SCAN gives InGaTe2 in R-3m a density of states within about 0.2 eV of the Fermi energy of 0.405 states/eV per atom and a ⟨v$_F$⟩ of 9.484 10⁵ m/s.

WC gives C$_4$MoSi$_2$W in P3m1 (P3m1 order with 40% unlike pairs) (remark: doubtful: it includes the strain energy of another functional's geometry) an energy relative to the P3m1 ordering with 20% unlike pairs of 98.91 meV/atom.

revPBE gives Au$_2$Mn in I4/mmm a formation energy per atom of -0.19 eV/atom.

PET-OMat-S (machine-learned potential) predicts that CrReS$_4$ in P2/m (remark: without LO-TO splitting) has a highest Γ-point phonon frequency of 423 cm-1.

DFT (PBE) predicts that Ga$_3$In$_4$P$_7$ in R3m has a formation energy per atom of -0.28 eV/atom.

GFN1-xTB (tight binding) gives NbO$_8$Ru$_3$ in R$\bar{3}$ (-2.4% uniaxial strain along [1-100]) an elastic strain energy of 1.827 meV/atom and a σ (uniaxial, tension positive) of -3.157 GPa.

DFT (PBE) predicts that O$_6$Pb$_2$TaTi in P4/mmm (at 12 GPa) has a V/N of 12.4 Å³/atom.

DFT (PBE) gives lithium iron(III) pyrophosphate in P2$_1$ (-3% uniaxial strain along [001], other dimensions held) (remark: not the ground state; doubtful) an electron effective mass of 7.18 m0.

PET-OMat-S (machine-learned potential) gives Y2MnNiPb2 in P-4m2 a formation energy per atom of -0.29 eV/atom.

DFT (PBEsol) predicts that CoCd in P-6m2 has a formation energy per atom of 0.41 eV/atom.

DFT (PBE) gives HfO$_6$Sn$_2$Ti in Fm$\bar{3}$m a calculated bandgap energy of 1.82 eV.

PBE+D2 gives MoSTe in R3m an electron effective mass of 0.62 m0.

PET-MAD-S 1.6 (machine-learned potential) predicts that C$_3$NbSi$_2$ in P3m1 (remark: without LO-TO splitting) has a highest Γ-point phonon frequency of 856 cm-1.

SCAN gives PbCaSn2O6 in I-42m (remark: doubtful: it includes the strain energy of another functional's geometry) a formation energy per atom of -2.01 eV/atom.

r2SCAN meta-GGA gives ordered AlP$_{0.5}$As$_{0.5}$ in P$\bar{4}$m2 a Debye temperature derived from elastic moduli of 470.9 K.

DFT (PBEsol) predicts that Ba$_2$O$_9$SrTi$_3$ in Cmmm (+0.5% biaxial strain in the (001) plane) has an elastic strain energy of 0.616 meV/atom and a mean biaxial stress (tension positive) of 1.772 GPa.

DFT-LDA gives CMo$_4$N$_5$Ta$_2$ in P3m1 a density of states within about 0.4 eV of the Fermi energy of 0.384 states/eV per atom.

MACE-MPA-0+D3(BJ) (machine-learned potential) predicts that ScTaO4 in Cmmm has a minimum optical phonon frequency ω$_{min}$ at the Γ point (imaginary modes negative) of 46.56 cm-1.

DFT-LDA gives GaAlN2 in Pmn21 a V/N of 10.6 Å³/atom.

GFN1-xTB (tight binding) gives ordered Al$_{0.5}$Ga$_{1.5}$O$_3$ in Cm (+2% uniaxial strain along [001]) an elastic strain energy of 2.336 meV/atom and a σ (uniaxial, tension positive) of 3.361 GPa.

DFT-LDA predicts that AlC$_4$SiV$_6$ in P$\bar{6}$m2 (remark: doubtful: it includes the strain energy of another functional's geometry) has a formation energy per atom of -0.59 eV/atom.

MACE-MPA-0 (machine-learned potential) gives NbS$_8$Sn$_3$ in R$\bar{3}$m a modulus of rigidity (Hill average) of 21.93 GPa, an isotropic Young's modulus in the Voigt–Reuss–Hill (VRH) scheme of 55.68 GPa, an elastic stiffness constant C$_{11}$ of 75.48 GPa, an elastic stiffness constant C$_{12}$ of 25.42 GPa, an elastic stiffness constant C$_{13}$ of 19.76 GPa and an elastic stiffness constant C$_{33}$ of 81.17 GPa.

When InP (F-43m) is measured, the volume is 25.27 Å³/atom (diffraction). DFT-LDA gives indium phosphide in P$\bar{6}$m2 a V/N of 20.7 Å³/atom.

When unstrained BiTeCl (polar hexagonal layered, P63mc) is measured, the band gap is 0.7 eV (optical spectroscopy). GW (G₀W₀@LDA) predicts that bismuth tellurochloride in P6$_3$mc (+0.8% biaxial strain in the (0001) plane) has a calculated bandgap energy of 1.66 eV.